{"formula": "monoclinic Ag₂CO₃", "case": "2.5 GPa", "xc": "DFT-HSE06", "volume [Å^3/atom]": 12.6, "measured": "Ag2CO3 (P21/m) at ambient pressure: volume = 12.57 Å³/atom (diffraction)"}
{"formula": "Sr2AuP", "sg": "R-3m", "xc": "rMS-RPBEl", "volume [Å^3/atom]": 33.3}
{"formula": "orthorhombic Bi₂GaSbSnZn", "sg": "Imm2, #44", "xc": "DFT-r2SCAN", "volume [Å^3/atom]": 32.8}
{"formula": "tetragonal Cu₂Li₂S₄Ti", "sg": "I-42m, #121", "xc": "PET-MAD-S 1.6 (machine-learned potential)", "volume [Å^3/atom]": 18.9}
{"formula": "tetragonal Fe₂MnPd₃", "sg": "P4/mmm, #123", "xc": "DFT-r2SCAN", "remark": "not the ground state", "volume [Å^3/atom]": 14.1}
{"formula": "trigonal O₆OsRuSr", "sg": "P312, #149", "xc": "SOGGA11", "volume [Å^3/atom]": 14.8}
{"formula": "rhombohedral Mo₃NbW", "sg": "R3m, #160", "xc": "DFT-r2SCAN", "volume [Å^3/atom]": 16.1}
{"formula": "rhombohedral In₂NTi₂", "sg": "R-3m, #166", "xc": "DFT-PBEsol", "volume [Å^3/atom]": 16.1}
{"formula": "orthorhombic Nb₆TiZr₂", "sg": "Fmmm, #69", "xc": "DFT-r2SCAN", "volume [Å^3/atom]": 19.0}
{"formula": "trigonal ordered CdS₀.₆₂₅Te₀.₃₇₅", "sg": "P3m1, #156", "xc": "Stillinger-Weber (force field)", "volume [Å^3/atom]": 28.0}
{"formula": "monoclinic AsBa₃ISe₂Sr", "sg": "Pm, #6", "xc": "B3LYP", "volume [Å^3/atom]": 39.1}
{"formula": "monoclinic Al₂GaO₇P", "sg": "Cm, #8", "xc": "DFT-r2SCAN", "volume [Å^3/atom]": 10.4}
{"formula": "tetragonal As₃Co₄Ni₄P", "sg": "I4mm, #107", "xc": "DFT-PBEsol", "volume [Å^3/atom]": 11.7}
{"formula": "rhombohedral Cl₃InK", "sg": "R3, #146", "case": "(0001) plane strained biaxially by +1%", "xc": "DFT-PBEsol", "volume [Å^3/atom]": 30.9}
{"formula": "CdMgSSe", "sg": "Pm", "xc": "r2SCAN+D3(BJ)", "volume [Å^3/atom]": 25.3}
{"formula": "tetragonal Hf₅Pd", "sg": "P4/mmm, #123", "xc": "DFT-r2SCAN", "volume [Å^3/atom]": 20.9}
{"formula": "monoclinic AgSSeY", "sg": "P2₁, #4", "xc": "r2SCAN+D3(BJ)-ATM", "volume [Å^3/atom]": 22.9}
{"formula": "cubic As₄C₂Si", "sg": "Pn-3m, #224", "xc": "DFT-PBEsol", "volume [Å^3/atom]": 69.1}
{"formula": "CsCuPo", "sg": "P4/nmm", "xc": "DFT-r2SCAN", "volume [Å^3/atom]": 34.7}
{"formula": "orthorhombic HfO₃Sr", "sg": "Cmcm, #63", "case": "(010) plane strained biaxially by +3%", "xc": "DFT-r2SCAN", "volume [Å^3/atom]": 14.2}
{"formula": "orthorhombic AuCsTe₂Zn", "sg": "Cmme, #67", "xc": "DFT-r2SCAN", "volume [Å^3/atom]": 35.1}
{"formula": "rhombohedral SeTe₅Ti₃", "sg": "R3, #146", "xc": "vdW-DF-cx", "volume [Å^3/atom]": 25.0}
{"formula": "monoclinic H₂S₃SeY₂", "sg": "Pm, #6", "case": "+0.75% axial strain in the [010] direction", "xc": "vdW-DF3-opt1", "volume [Å^3/atom]": 21.4}
{"formula": "monoclinic S₂Se₂Sn₇Te₃", "sg": "C2/m, #12", "xc": "r2SCAN0", "volume [Å^3/atom]": 28.8}